First-principles data

Mg₂Cd₂Se₃Te in P3m1
functional: PBE0
calculated minimum direct energy gap: 2.500 eV

Cd₂InAl₃O₈ in Cm, (001) plane strained biaxially by +1.5%
functional: PBEsol
m_e*: 0.25 m_0

B₆P in R3̄m
functional: HSE06
calculated VBM–CBM gap: 3.22 eV
experiment: band gap = 3.35 eV

BiIn₂GaSe₆ in R3, strained +5.4% in shear between [112̄0] and [0001]
functional: PBE
strain energy per atom: 3.758 meV atom⁻¹
shearing stress: 0.809 GPa

Mg5S3Se2 in R3m
functional: PBE
calculated minimum direct energy gap: 2.675 eV

Fe₄CoPdNi₂ in P4/mmm
functional: MACE-MPA-0 (machine-learned potential)
remark: doubtful: it relaxed to a cell whose proportions differ from the given one's by over 8%
c11: 303.6 GPa
c12: 59.61 GPa
c13: 162.8 GPa
c33: 188.6 GPa
c44: 111.1 GPa

TiMo3Se8 in P-6m2
functional: rVV10
calculated density: 6.180 g/cm³
mean distance to the closest neighbouring atom: 2.575 Å
a: 3.397 Å
lattice parameter c: 26.01 Å
average distance from the Se site to its 3 nearest neighbors: 2.575 Å

HfSi₅C₆ in P3m1
functional: PBEsol
remark: without LO-TO splitting
ω_max(Γ): 900 cm-1

Ba₃In₂O₆ in I4/mmm, (100) plane strained biaxially by -1.6%
functional: PBEsol0
calculated VBM–CBM gap: 2.97 eV
experiment: unstrained Ba3In2O6 (tetragonal, I4/mmm): band gap = 2.8 eV (powder)

In₂AlAsSb₂ in Cm
functional: PBEsol
heat of formation: -0.14 eV atom⁻¹

AlInGa2O6 in P-3m1, +0.75% biaxial strain in the (10-10) plane
functional: PBEsol
remark: doubtful
harmonic average of the effective mass of holes over crystal directions: 1.509 m_0

BaGaGeH in P3m1, on the lattice of SrGaGeH
functional: PBE
G_Hill: 43.49 GPa
Young's modulus (Voigt–Reuss–Hill average): 106.3 GPa
c11: 147.2 GPa
c12: 36.60 GPa
c13: 38.34 GPa